GdRuNiSi2 in I-4m2, +2.25% uniaxial strain along [001] / r²SCAN / density of states within about 0.2 eV of the Fermi level: 0.417 states/eV per atom / spin polarisation near the Fermi level: 3.05 % / largest spin moment on one atom: 6.839 μB
dyscrasite (Ag₃Sb) in Pmm2, no. 25, -1.6% [100] uniaxial strain / LDA / density of states within about 0.2 eV of the Fermi level: 0.268 states/eV per atom / mean Fermi velocity: 9.495 10⁵ m/s / energy relative to the unstrained cell: 1.566 meV/atom / uniaxial stress, positive in tension: -1.421 GPa
Pb₃SiGe₄ in P3m1, no. 156, +0.75% [1-100] uniaxial strain / PBE+rVV10L / density of states within about 0.2 eV of the Fermi level: 0.151 states/eV per atom
MgSiAs2 in R-3m / PBEsol / density of states within about 0.2 eV of the Fermi level: 0.402 states/eV per atom / mean Fermi velocity: 6.586 10⁵ m/s
CoPd intermetallic in Pm, no. 6, under +2.25% shear between [001] and [010] / PBE / density of states within about 0.2 eV of the Fermi level: 1.007 states/eV per atom / spin polarisation near the Fermi level: -72.55 % / largest spin moment on one atom: 1.922 μB [experiment: unstrained Co0.5Pd0.5 (alloy, Fm-3m): ordered moment = 1.97 μB (for Co, magnetic diffuse neutron scattering)]
Ni2GeSi in Pmc21 / LDA / density of states within about 0.2 eV of the Fermi level: 0.278 states/eV per atom
cubic BaPbO₃ / LDA / density of states within about 0.2 eV of the Fermi level: 0.139 states/eV per atom
TiMo₃CN₃ in P3m1, no. 156 / r²SCAN / density of states within about 0.2 eV of the Fermi level: 0.308 states/eV per atom
VSiC2 in P63mc, -2.25% uniaxial strain along [1-100], other dimensions held / LDA / density of states within about 0.2 eV of the Fermi level: 0.508 states/eV per atom
rock-salt ZrN in Fm-3m, +2.4% biaxial strain in the (001) plane / r²SCAN / density of states within about 0.2 eV of the Fermi level: 0.337 states/eV per atom / mean Fermi velocity: 9.963 10⁵ m/s / energy relative to the unstrained cell: 24.94 meV/atom / mean in-plane stress, positive in tension: 12.80 GPa
TiSnSe4 in P-3m1, +1% biaxial strain in the (0001) plane / PBE+rVV10L / density of states within about 0.2 eV of the Fermi level: 0.220 states/eV per atom
Ge2C in P-3m1 / LDA / density of states within about 0.2 eV of the Fermi level: 0.200 states/eV per atom